In2GaAlN4 (P3m1), at 3 GPa; PBE; lowest zone-centre optic mode frequency (negative when imaginary) 66.90 1/cm
HfTaNb2N4 (P3m1); PET-MAD-S 1.6 (machine-learned potential); compression modulus 249 GPa
cubic CoMnNiSi (No. 216); rVV10; near-Fermi-level density of states (DOS, window half-width ≈ 0.2 eV) 0.959 states/eV per atom; average Fermi velocity 2.802 10⁵ m/s; spin polarization near E_F -46.70 %; largest local magnetic moment (spin contribution) 3.125 μB
Ga2TeSe (P-6m2); HSE06; calculated smallest valence-to-conduction band gap at the same k-point 0.871 eV [measured: GaTe0.5Se0.5 (alloy, monoclinic, C2/m): band gap 1.8 eV (nanostructure, photoluminescence)]
tetragonal Al4Sr (No. 139), +1.6% biaxial strain in the (100) plane, other dimensions held; r2SCAN (remark: without LO-TO splitting); highest phonon wavenumber at q = 0 (without LO–TO splitting) 346 1/cm
WC-type molybdenum mononitride, +1% uniaxial strain along [1-100]; r2SCAN; atomic volume 10.2 Å3/atom [measured: unstrained MoN (P63mc): volume 10.01 Å³/atom (diffraction)]
monoclinic Ag2F14MgV2 (No. 12); PBE+U; largest local magnetic moment (spin contribution) 1.020 μB
rhombohedral LiS2Sc (No. 166); PBE; compression modulus 55 GPa
cubic Cs2F6Pb (No. 225); PET-MAD-S 1.6 (machine-learned potential); E_form -2.66 eV/atom
cubic lutetium disilicate (Lu2Si2O7) (No. 227), +0.5% uniaxial strain along [110]; MACE-MPA-0 (machine-learned potential); strain energy per atom 0.216 meV per atom; stress along the uniaxial loading direction (positive for tension) 1.401 GPa
HfMo2N3 (C2/m), +0.8% uniaxial strain along [010]; r2SCAN; atomic volume 10.7 Å3/atom
RhCu2Al6 (C2/m), -1% uniaxial strain along [100]; PBE; longest Al–X distance (X = first-shell neighbor) 3.108 Å; ⟨ε_⊥⟩ 0.341 %
cubic AlMn3 (No. 225); WC (remark: not the ground state); near-Fermi-level density of states (DOS, window half-width ≈ 0.2 eV) 1.399 states/eV per atom; average Fermi velocity 1.598 10⁵ m/s; spin polarization near E_F 26.45 %; largest local magnetic moment (spin contribution) 0.852 μB
hexagonal tungsten mononitride (WN) (No. 186), -2.4% biaxial strain in the (0001) plane; PBEsol (remark: without LO-TO splitting); highest phonon wavenumber at q = 0 (without LO–TO splitting) 750 1/cm
cubic AsLi5O (No. 216); PBEsol; m_e* 0.09 m_0
bcc elemental iron (No. 229); EAM (force field); compression modulus 166 GPa [measured: bulk modulus 170 GPa (293 K)]
orthorhombic KLaO6Zr2 (No. 51); LDA; calculated smallest valence-to-conduction band gap at the same k-point 3.356 eV
monoclinic sodium chromium oxide (NaCrO2) (No. 12), -1.5% uniaxial strain along [001]; MACE-MPA-0 (machine-learned potential); atomic volume 10.8 Å3/atom
hexagonal MoRu (No. 187), +0.8% biaxial strain in the (0001) plane; PBEsol (remark: without LO-TO splitting); highest phonon wavenumber at q = 0 (without LO–TO splitting) 161 1/cm
orthorhombic CuIrMo2 (No. 25), at 8 GPa; RPBE; DOS at E_F 0.698 states/eV per atom; average Fermi velocity 3.998 10⁵ m/s
monoclinic iron orthotantalate (FeTaO4) (No. 14), -1.2% uniaxial strain along [100]; PBE; total magnetic moment per atom 0.00 μ_B/atom
tetragonal Ge2HfO6Sn (No. 83); PBE; m_e* 0.36 m_0
ReNbS2Te2, sheet, +1.2% biaxial strain in its plane; HSE06; calculated smallest valence-to-conduction band gap at the same k-point 1.758 eV
monoclinic O8SiSn3 (No. 12), -1% biaxial strain in the (001) plane; PBEsol; atomic volume 10.9 Å3/atom